Crystal & Symmetry & Case & Method & Remark & Result & observed \\
\hline
Rb2MgZnF6 & Fm-3m & - & PET-MAD-S 1.6 (machine-learned potential) & without LO-TO splitting & highest zone-center phonon 478 cm-1 & - \\
Cu5In4 & I4/mmm & - & DFT-PBEsol & - & formation energy 0.10 eV/atom & - \\
MnRu2Al3 & P4/mmm & - & DFT-HSE06 & doubtful & volume 13.8 Å³/atom & - \\
MgVO3 & Cmcm & ε_biax = +2.4% in the (100) plane & DFT-PBEsol & - & volume 14.4 Å³/atom & unstrained MgVO3 (Cmmm): volume 13.88 Å³/atom (diffraction) \\
BaZnAlGa2 & Imm2 & - & r²SCAN+SOC & - & density of states within about 0.2 eV of the Fermi level 0.337 states/eV per atom & - \\
B19 VPt & - & - & DFT-PBEsol & - & volume 13.8 Å³/atom & VPt (P4/mmm): volume 14.08 Å³/atom (diffraction) \\
PdPt4 & C2/m & pressure: 8 GPa & LDA (VWN) & - & computed band gap 0.00 eV & - \\
MoZrSnSe6 & P312 & - & rev-vdW-DF2 & without LO-TO splitting & highest zone-center phonon 233 cm-1 & - \\
Ca2MnO3 & Immm & +3.6% [010] uniaxial strain, lateral dimensions fixed & DFT-r2SCAN & doubtful & electron effective mass 1.03 m_e & - \\
Ti4SiC2N3 & R3m & - & DFT-r2SCAN & - & volume 9.5 Å³/atom & - \\
beryllium telluride & F-43m & -2.4% uniaxial strain parallel to [110] & DFT (LDA) & - & hole mass (harmonic mean over directions) 0.270 m_e; energy relative to the unstrained cell 4.650 meV/atom; uniaxial stress, positive in tension -2.838 GPa & - \\
Ni3N2 & R-3c & on the lattice of Cr3N2 & DFT-PBEsol & - & mean distance to the nearest neighbour 1.889 Å; mean distance from the Ni site to its 4 nearest neighbours 1.945 Å & - \\
Fe6PtPd & C2/m & ordered, space group C2/m & DFT-HSE06 & - & density of states within about 0.4 eV of the Fermi level 0.357 states/eV per atom; spin polarisation near the Fermi level -56.80 %; largest spin moment on one atom 3.256 μB & - \\
IrRhZnAl & P-43m & - & PET-OMAD-S (machine-learned potential) & - & volume 13.2 Å³/atom & - \\
Zn2SiSe4 & I-42d & - & sX-LDA & - & computed smallest direct gap 2.041 eV & - \\
hafnium dodecaboride & Fm-3m & - & DFT-PBEsol & - & density of states within about 0.4 eV of the Fermi level 0.098 states/eV per atom; shear modulus (Hill average) 205.8 GPa; Young's modulus (Hill average) 482.1 GPa; elastic constant C11 440.0 GPa; elastic constant C12 146.4 GPa; elastic constant C44 258.1 GPa & - \\